DFT results

Within HSE06 hybrid DFT, ordered Ta₀.₇₅Nb₀.₂₅Al₃ (Im-3m) is found to have a DOS within ~0.4 eV of E_F of 0.415 states/eV per atom.
MnTaSe₅ (P2₁/m) was studied in EV93 (remark: not the ground state), where its DOS within ~0.4 eV of E_F equals 0.301 states/eV per atom, its spin polarization near the Fermi level equals 58.56 % and its maximum local spin moment equals 3.592 Bohr magnetons.
Within MS-PBEl, Ti₅Ru₆W (Cmmm) is found to have a DOS within ~0.4 eV of E_F of 0.695 states/eV per atom.
Within r2SCAN meta-GGA, Zr5Ge3 (P63/mcm) (+2% biaxial strain in the (0001) plane, other dimensions held) is found to have a DOS within ~0.4 eV of E_F of 0.498 states/eV per atom, a strain energy E_s of 16.11 meV atom⁻¹ and an average in-plane normal stress (+ tensile, − compressive) of 6.292 GPa.
paramelaconite (Cu₄O₃) was studied in MS-B86bl (remark: doubtful: the average over energy may be far from the value at the Fermi level itself, and can even change the other way), where its DOS within ~0.4 eV of E_F equals 0.199 states/eV per atom.
Sc3PO2 (C2/c) was studied in r2SCAN meta-GGA, where its DOS within ~0.4 eV of E_F equals 0.391 states/eV per atom.
Pt₄Zr₃Ge₄ (Immm) (using the Zr₃Ni₄Ge₄ cell parameters) was studied in GGA-PBEsol, where its DOS within ~0.4 eV of E_F equals 0.286 states/eV per atom.
Within r2SCAN meta-GGA, V₄Ti₃Hf₅Zr₄ (I4mm) is found to have a DOS within ~0.4 eV of E_F of 1.573 states/eV per atom.
Within r2SCAN meta-GGA, Hf₃WO₈ (Immm) is found to have a DOS within ~0.4 eV of E_F of 0.502 states/eV per atom.
MnLa₂O₄ (Fmmm) was studied in SOGGA, where its DOS within ~0.4 eV of E_F equals 0.333 states/eV per atom, its spin polarization near the Fermi level equals -35.21 % and its maximum local spin moment equals 3.678 Bohr magnetons.
Within GGA-PBEsol, CuLa₄O₇ (C2/m) (ε_[100] = -0.8%, uniaxial) is found to have a DOS within ~0.4 eV of E_F of 0.063 states/eV per atom, a strain energy E_s of 0.432 meV atom⁻¹ and a σ (uniaxial, tension positive) of -1.128 GPa.
Within r2SCAN meta-GGA, AuLi₅Y₄La₂ (I4/mmm) is found to have a DOS within ~0.4 eV of E_F of 0.962 states/eV per atom.
Within HISS, MnPdHf (I4mm) is found to have a DOS within ~0.4 eV of E_F of 0.451 states/eV per atom and a maximum local spin moment of 4.339 Bohr magnetons.
Within r2SCAN meta-GGA, Mn₈CaSrAs₄ (P2/m) (remark: doubtful: the cells may be in different spin or electronic states, so their differences needn't come from the stated change) is found to have a DOS within ~0.4 eV of E_F of 0.577 states/eV per atom, a spin polarization near the Fermi level of -23.67 % and a maximum local spin moment of 3.775 Bohr magnetons.
Within GGA-PBEsol, Al₅CoRu₅Mo (I-4m2) is found to have a DOS within ~0.4 eV of E_F of 0.506 states/eV per atom.
Ti₄Nb₃Ge₄ (Immm) was studied in r2SCAN meta-GGA, where its DOS within ~0.4 eV of E_F equals 0.663 states/eV per atom.
Within GGA-PBEsol, TiFe4Al8 (I4/mmm) (at 5 GPa) is found to have a DOS within ~0.4 eV of E_F of 0.580 states/eV per atom, a spin polarization near the Fermi level of -12.17 %, an isotropic shear modulus μ (Hill approximation) of 101.1 GPa, a Young's modulus E in the Hill approximation of 250.8 GPa, a C11 of 335.3 GPa and a C12 of 77.40 GPa.
Hf₃Sc₅As₈ (R-3m) was studied in r2SCAN meta-GGA, where its DOS within ~0.4 eV of E_F equals 0.322 states/eV per atom.
Within DFT-LDA, Y3Ag2Al7 (R-3m) is found to have a DOS within ~0.4 eV of E_F of 0.379 states/eV per atom.
Within r2SCAN-L, Zr₃O₅ (C2/c) (remark: doubtful: the average over energy may be far from the value at the Fermi level itself, and can even change the other way) is found to have a DOS within ~0.4 eV of E_F of 0.285 states/eV per atom.
Within GGA-PBEsol, CdZnHfMg (Pmmm) is found to have a DOS within ~0.4 eV of E_F of 0.429 states/eV per atom.
In2PAs (P-3m1) (P-3m1 order with 25% unlike pairs) was studied in SCAN+rVV10, where its DOS within ~0.4 eV of E_F equals 0.345 states/eV per atom.
Within GGA-PBEsol, Sc6Bi2SbS3 (C2/m) is found to have a DOS within ~0.4 eV of E_F of 0.537 states/eV per atom.
Within rSCAN, Mn₂LaSr₂O₇ (I4mm) (FM ordering) is found to have a DOS within ~0.4 eV of E_F of 0.090 states/eV per atom, a spin polarization near the Fermi level of 99.88 % and a maximum local spin moment of 3.313 Bohr magnetons. When Mn2LaSr2O7 (bilayer Ruddlesden-Popper, tetragonal, type-A AFM, I4/mmm) is measured, the ordered moment is 2.63 μB (for Mn, 20 K, single crystal neutron diffraction).